Calculated properties

Calculations on NaCuS (P6<sub>3</sub>/mmc, #194) with rSCAN yield a calculated band gap of 0.80 eV. Calculations on GeSi<sub>2</sub> (I-4m2, #119) with PBE0 yield a calculated band gap of 1.71 eV. With hybrid DFT (HSE06), we obtain for ScAgGa (P-6m2) (+1.5% uniaxial strain along [1-100], other dimensions held) a calculated band gap of 0.00 eV. Calculations on Cs<sub>2</sub>AcLaS<sub>4</sub> (P2/m, #10) with B3PW91 yield a calculated band gap of 3.88 eV. Calculations on AcHgO<sub>6</sub>I (P312, #149) (+3% biaxial strain in the (10-10) plane) with hybrid DFT (HSE06) yield a calculated band gap of 2.96 eV. With DD-RSH-CAM, we obtain for Ag<sub>2</sub>CaPbCl<sub>6</sub> (R3, #146) a calculated band gap of 6.09 eV. Calculations on NiSi<sub>2</sub>P<sub>3</sub> (Imm2, #44) (+1% uniaxial strain along [100]) with AM05 yield a calculated band gap of 0.00 eV. Calculations on MnZn<sub>3</sub>Te<sub>4</sub> (P-42m, #111) (+1.6% biaxial strain in the (110) plane, other dimensions held) with DFT (r2SCAN) yield a calculated band gap of 1.66 eV. Calculations on ordered Cd<sub>0.8</sub>Hg<sub>0.2</sub>Te (R3m, #160) with TPSSh yield a calculated band gap of 0.91 eV. In experiments on Cd0.8Hg0.2Te (alloy, F-43m), the band gap is 1.05 eV (300 K, optical transmission). Calculations on epsilon-TaN (P-62m, #189) (at 2 GPa) with hybrid DFT (HSE06) yield a calculated band gap of 0.00 eV. Experimentally, TaN (ε, hexagonal, P-62m) at ambient pressure has a band gap of 0 eV (a metal, no gap). Calculations on MgO (P3m1, #156) (+3.6% shear strain between [1-100] and [11-20]) with HLE16 yield a calculated band gap of 5.33 eV. As measured, unstrained MgO (rock salt, Fm-3m) has a band gap of 7.7 eV. Calculations on Ag2SnSeTe2 (Cmc21) with DFT-LDA (remark: doubtful: the gap is so narrow that the bands may be crossed or inverted) yield a calculated band gap of 0.03 eV. With HSE12s, we obtain for Ag<sub>2</sub>Au (Immm, #71) a calculated band gap of 0.00 eV. Calculations on GaTaOCl4 (#5) with rVV10 yield a calculated band gap of 1.95 eV. Calculations on AgRhS<sub>2</sub> (R-3m, #166) with optB88-vdW yield a calculated band gap of 0.61 eV. Calculations on RuPt<sub>2</sub>Al<sub>4</sub> (R-3m, #166) (-2% uniaxial strain along [0001]) with hybrid DFT (HSE06) yield a calculated band gap of 0.00 eV. Calculations on WZrS<sub>2</sub>Se<sub>2</sub> (P3m1, #156) (+1.6% biaxial strain in the (0001) plane) with GFN1-xTB (tight binding) (remark: doubtful: it relaxed to a cell whose proportions differ from the given one's by over 8%) yield a calculated band gap of 0.00 eV. With HISS+SOC, we obtain for Cs<sub>2</sub>KLa<sub>3</sub>Te<sub>5</sub>Se (P1, #1) a calculated band gap of 2.28 eV. Calculations on BiSb3S6 (Cm) with HSE06+D3(BJ) yield a calculated band gap of 1.10 eV. Calculations on spinel CdIn<sub>2</sub>O<sub>4</sub> (+0.5% uniaxial strain along [001]) with PBE0 yield a calculated band gap of 3.23 eV. With DFT (PBEsol), we obtain for LaCu<sub>2</sub>Ga<sub>3</sub> (P6/mmm, #191) (-1.6% biaxial strain in the (10-10) plane) a calculated band gap of 0.00 eV. Calculations on TiZr3SSe7 (P3m1) (+1% biaxial strain in the (0001) plane) with HSE06+D3 yield a calculated band gap of 0.83 eV. With hybrid DFT (HSE06), we obtain for Ni3Al (I4/mmm) a calculated band gap of 0.00 eV. In the lab, Ni3Al (phase not stated) shows a band gap of 0 eV (metallic, no gap). With hybrid DFT (HSE06), we obtain for Si<sub>2</sub>Sn (P4/nmm, #129) a calculated band gap of 0.00 eV.